Task: estimate the DFT-LDA result for the (010) surface of BiSbSTe2 [C2/m] (8.4 Å film) (remark: doubtful: it includes the strain energy of another functional's geometry).
Answer: surface energy 0.4 J/m²

Task: estimate the WC result for a rock-salt scandium antimonide(001) slab [#225] (11.8 Å thick film) (remark: doubtful: it includes the strain energy of another functional's geometry).
Answer: surface energy 0.7 J/m²

Q: What does DFT-LDA give for a neutral Si-on-Pt antisite (next to 2 Ge, 4 Pt and 4 Si) in Pt2GeSi [Pmc21] (32-atom cell)?
A: The mean outward shift of the defect site's first shell of neighbours is 0.024 Å and the largest shift of a host atom is 0.259 Å.

Task: estimate the DFT (PBEsol) result for a neutral Ta vacancy (3-fold site) in TaNbN2 [P-6] (36-atom cell).
Answer: mean outward shift of the defect site's first shell of neighbours 0.034 Å and largest shift of a host atom 0.034 Å

Q: What does DFT-LDA give for a Zn dopant on an In site (site 3 of 4) in ordered In0.625Sc0.375N [#35] (10% Zn substitution) (remark: doubtful)?
A: The net spin moment of the cell is 0.249 μB and the largest spin moment on one atom is 0.057 μB.

Q: What does MACE-MPA-0 (machine-learned potential) give for Ba2TiSnO6 [#225]?
A: The energy of mixing from BaTiO3 and BaSnO3 in the Pm-3m structure is -1.998 meV/atom.

Task: estimate the DFT (PBE) result for a neutral Si vacancy in B20 CoSi [P213] (32-atom cell).
Answer: largest shift of a host atom 0.087 Å

Q: What does r2SCAN meta-GGA give for a slab model of the (100) surface of ThSb2 (thorium diantimonide) (approx. thickness 9 Å, P instead of the outermost Sb)?
A: The work function is 4.5 eV.

Task: estimate the PW91 result for a Ga dopant on a Ge site in PtGe2 (platinum digermanide) [#58] (doped with 25% gallium and biaxially strained by +1% in the (100) plane).
Answer: density of states within about 0.4 eV of the Fermi level 0.451 states/eV per atom

Task: estimate the DFT (PBE) result for Ga5AlN6 [#8].
Answer: formation energy -0.7 eV per atom

Task: estimate the DFT-LDA result for Ni4CuAl5 [#83].
Answer: density of states within about 0.4 eV of the Fermi level 0.364 states/eV per atom

Task: estimate the DFT (PBEsol) result for Rh2Co3CuNi2 [#42] (remark: doubtful: it includes the strain energy of another functional's geometry).
Answer: formation energy 0.1 eV per atom

Q: What does DFT (PBE) give for a Si dopant on an As site in ordered In0.5Al0.5P0.5As0.5 [#156] (on 1 of 9 sublattice sites)?
A: The lattice constant a is 4.089 Å, the lattice constant c is 6.831 Å, the mean distance from the doped site to its 4 nearest neighbours is 2.512 Å and the change in volume per atom is -0.351 %.

Task: estimate the SCAN result for the (001) face of niningerite (magnesium sulphide) (15.5 Å thick film).
Answer: calculated band gap 3.5 eV

Task: estimate the r²SCAN+D3(BJ) result for a neutral Ti vacancy in LuTiSi [P4/nmm] (24-atom cell, from the pure elements) (remark: doubtful: it includes the strain energy of another functional's geometry).
Answer: formation energy 2.9 eV

Task: estimate the DFT (PBEsol) result for a neutral N vacancy (site 4 of 6) in ordered Ga0.5Al0.5N [#8] (24 atoms per supercell) (remark: doubtful).
Answer: net spin moment of the cell 0.021 μB and largest spin moment on one atom 0.004 μB

Task: estimate the DFT (PBEsol) result for a Hf dopant on a Ga site in ordered In0.75Ga0.25Sb [#215] (on 1 of 4 sublattice sites) (remark: doubtful: the moment doesn't fit the electron count, so bands are partly filled on this k-mesh).
Answer: net spin moment of the cell 0.581 μB and largest spin moment on one atom 0.193 μB

Task: estimate the SCAN result for an ordered Si0.5Ge0.5(010) slab [#44] (H-terminated 12.9 Å slab).
Answer: electron affinity 3.9 eV

Task: estimate the PBE+D3(BJ) result for a neutral Se vacancy (site 2 of 3) in In4Se3S [P3m1] (32-atom cell).
Answer: mean outward shift of the defect site's first shell of neighbours -0.267 Å and largest shift of a host atom 0.272 Å

Task: estimate the r2SCAN meta-GGA result for the (001) face of NiSi (nickel monosilicide) [#59] (18.7 Å thick film).
Answer: density of states within about 0.2 eV of the Fermi level 0.325 states/eV per atom

Q: What does DFT-LDA give for the (001) surface of Fe2Si [I4/mmm] (17.6 Å film) (remark: doubtful: it includes the strain energy of another functional's geometry)?
A: The surface energy is 3.7 J/m².

Q: What does DFT (PBE) give for a TiFeS2(10-10) slab [#164] (11.6 Å thick film)?
A: The mean distance to the nearest neighbour is 2.352 Å, the distance between the film's outermost nuclei is 10.63 Å and the shortest distance between two atoms is 2.239 Å.

Q: What does MACE-MPA-0 (machine-learned potential) give for Sr3Zr2RuO9 [#164]?
A: The volume is 14 Å³ per atom.

Task: estimate the PBE+D3(BJ) result for Sb2SeTe2 [#6].
Answer: formation energy -0.2 eV per atom

Task: estimate the DFT (PBEsol) result for Pd3PtGe2Si2 [#6].
Answer: density 9.725 g/cm³, mean distance to the nearest neighbour 2.453 Å, lattice constant a 5.632 Å, lattice constant b 3.554 Å, lattice constant c 6.106 Å and β of the conventional cell 90.21 °

In experiments on PtMn (P4/mmm), the ordered moment is 4.3 μB (for Mn, neutron diffraction).
Q: What does DFT (PBE) give for PtMn [#123]?
A: The density of states within about 0.4 eV of the Fermi level is 0.502 states/eV per atom, the spin polarisation near the Fermi level is -10.91 %, the largest spin moment on one atom is 3.864 μB, the Drude plasma energy (mean over directions) is 5.848 eV, the Drude plasma energy (in the basal plane) is 5.051 eV and the Drude plasma energy (along c) is 7.181 eV.

Task: estimate the DFT (PBE) result for CdZn2S3 [#156].
Answer: lattice constant a 3.951 Å and lattice constant c 19.58 Å

Task: estimate the rev-vdW-DF2 result for an ultrathin sheet of GeBiSbSe4 [#160] (1-layer).
Answer: mean distance to the nearest neighbour 2.806 Å, height between the outermost atoms 10.61 Å and lattice constant a 4.029 Å

Q: What does PET-OMat-S (machine-learned potential) give for a FeCoP(001) slab [#62] (6.5 Å thick film)?
A: The surface energy is 2.0 J/m².

Task: estimate the DFT (PBE) result for HfZrGe2O8 [I-4] (remark: doubtful).
Answer: hole mass (harmonic mean over directions) 1.484 m_e

Measurements on BaF2 (Fm-3m) find a volume of 19.86 Å³/atom (diffraction).
Q: What does DFT (PBE) give for orthorhombic barium fluoride?
A: The volume is 19 Å³ per atom.

Experimentally, PbTiO3 (P4mm) has a = 3.904, c = 4.152 Å (tetragonal perovskite, 300 K).
Q: What does DFT (PBEsol) give for macedonite (PTO) (remark: doubtful)?
A: The lattice constant c is 4.188 Å.